Calculated properties

Compound  Space group  Case  Functional  Remark  Result  expt.
NbTa2W8  C2/m, monoclinic  -  PET-MAD-S 1.6 (machine-learned potential)  -  volume per atom 16.5 Å^3/atom  -
Mg2Co5O7  Imm2, orthorhombic  -  PET-OMat-S (machine-learned potential)  -  volume per atom 12.3 Å^3/atom  -
lithium stannate  Cmc21, orthorhombic  -  r²SCAN  doubtful: it includes the strain energy of another functional's geometry  ΔH_f -1.91 eV atom⁻¹  -
Nb3WCo8Al4  Pm-3m  -  GGA-PBEsol  -  density of states N(E) averaged over approximately E_F ± 0.4 eV 0.679 states/eV per atom; spin polarization near the Fermi level -18.71 %; maximum atom-resolved spin moment 0.994 μB  -
NaBCl4  Cmcm, orthorhombic  -  GGA-PBEsol  -  calculated direct band gap 5.823 eV  -
Fe5Al2C3  R-3m, rhombohedral  -  SevenNet-l3i5 (machine-learned potential)  -  wavenumber of the lowest-lying optical phonon at the Brillouin zone centre (negative if imaginary) 56.88 cm⁻¹  -
GeZrO3  R3m, rhombohedral  -  GW (G0W0 from HSE06)  -  calculated band gap 5.44 eV  -
C8H9NOS  P-1, triclinic  at a pressure of 1.5 GPa  B1WC  -  calculated direct band gap 4.417 eV  -
Sn2VTe4  P-1, triclinic  -  PET-OMat-S (machine-learned potential)  -  Debye temperature derived from elastic moduli 168.3 K  -
GaSCl  Amm2, orthorhombic  -  r2SCAN+D4  -  hole eff. mass (directional harmonic avg.) 1.659 m_0  -
α-Ta2C  P-3m1  +3.38% shear strain between [1-100] and [0001]  DFT-LDA  -  calculated band gap 0.00 eV  unstrained Ta2C (P-3m1): band gap = 0 eV (a metal, no gap)
SrLuAgSSe2  Cmcm  -  HSE  -  calculated direct band gap 2.719 eV  -
MnN2Se2  P-3m1, trigonal  +3% equibiaxial strain in (0001)  r2SCAN+rVV10  -  maximum atom-resolved spin moment 3.426 μB; strain energy E_s 7.619 meV/atom; ⟨σ_∥⟩ (tension positive) 2.022 GPa  -
LaCu2Ga  P63/mmc, hexagonal  -  PET-OMat-S (machine-learned potential)  -  volume per atom 19.6 Å^3/atom  -
AgCd2GaS4  Pmn21  -3% biaxial strain in the (001) plane  GLLB-SC  -  electron effective mass 0.17 m_0  -
Be2BO3H  R-3c, rhombohedral  -3% equibiaxial strain in (0001)  GGA-PBEsol  -  hole eff. mass (directional harmonic avg.) 1.419 m_0; strain energy E_s 23.68 meV/atom; ⟨σ_∥⟩ (tension positive) -13.33 GPa  -
rock-salt zinc(II) oxide  Fm-3m, cubic  uniaxial strain ε = +1.5% along [001]  mBJ  -  calculated band gap 2.76 eV  unstrained ZnO (phase not stated): band gap = 3.2 eV (probably optical gap)
YScPt2  P4/mmm, tetragonal  -  GGA-PBEsol  -  Debye temperature derived from elastic moduli 237.3 K  -
Mg2PbZnS4  P3m1, trigonal  -  GGA-PBEsol  -  average high-frequency dielectric constant 5.723; zero-frequency electronic refractive index (directional average) 2.392  -
HfNbSe3Te  P3m1  -  HSE  doubtful: it includes the strain energy of another functional's geometry  ΔH_f -1.09 eV atom⁻¹  -
CdMoF6  R-3, rhombohedral  +0.8% equibiaxial strain in (0001)  r2SCAN+rVV10  -  maximum atom-resolved spin moment 1.277 μB; strain energy E_s 0.182 meV/atom; ⟨σ_∥⟩ (tension positive) 0.255 GPa  -
potassium niobium oxide  Pm-3m, cubic  -  AM05  -  volume per atom 13.0 Å^3/atom  KNbO3 (P4mm): volume = 12.98 Å³/atom (diffraction)
hexagonal Gd2O3  P-3m1  +1.6% biaxial strain in the (11-20) plane  PBE0  doubtful: the k-points may have missed a band edge, or a crossing of bands  calculated band gap 6.27 eV  unstrained Gd2O3 (Ia-3): band gap = 5.6 eV
Co3Pd5  P4/mmm, tetragonal  +3% equibiaxial strain in (001)  DFT-LDA  -  volume per atom 13.1 Å^3/atom  -